With DFT-PBE, we obtain for CsCl-type CuZr ((111) biaxial strain, ε = +3%) a unit cell dimension a of 3.310 Å, a volumetric mass density of 7.104 g/cm^3, an average nearest-neighbor distance ⟨d_NN⟩ of 2.761 Å, a distance from zirconium to the closest atom in its first coordination shell of 2.761 Å, a distance from Zr to its farthest first-shell neighbor of 2.900 Å and a strain component in the direction normal to (111) of -2.527 %. When unstrained CuZr (amorphous, metallic glass) is measured, the density is 7.33 g/cm³. When unstrained CuZr (Pm-3m) is measured, a = 3.256 Å (reference value quoted for comparison with XRD).
With vdW-DF, we obtain for tetragonal Fe4S3Te in P4mm, #99 ((001) biaxial strain, ε = +1%) a density of states within about 0.2 eV of the Fermi energy of 0.617 states/eV per atom and a largest on-site spin moment of 0.003 μ_B.
With WC, we obtain for rhombohedral ZnPtF6 in R-3, #148 (under uniaxial strain of +1% in the [11-20] direction) (remark: doubtful) an average electron effective mass of 3.31 m₀.
Calculations on tetragonal CdSc2S4 in I-4, #82 (lattice parameters set to CdAl2S4 values) with WC yield a hole conductivity effective mass (directional harmonic mean) of 2.042 m₀.
Calculations on BeLa2Sb2Te in P-6m2 with GW (G0W0@PBE) yield a calculated smallest direct gap of 1.641 eV.
Calculations on rhombohedral GaAlAsSb in R3m, #160 (under uniaxial strain of +0.5% in the [0001] direction) with PET-OMAD-S (machine-learned potential) yield a volume of 25.7 Å³ per atom.
Calculations on rhombohedral GaAl3O6 in R3, #146 (lattice parameters set to ScAl3O6 values) with DFT-PBEsol yield a wavenumber of the lowest-lying optical phonon at the Brillouin zone centre (negative if imaginary) of 197.1 cm^-1, a mean electronic dielectric constant ε_∞ of 3.606, an isotropically averaged refractive index n(λ → ∞) of 1.899 and a n_e − n_o of -0.024.
With revTPSS, we obtain for HfZr2S6 in P-3m1 a volume of 18.9 Å³ per atom.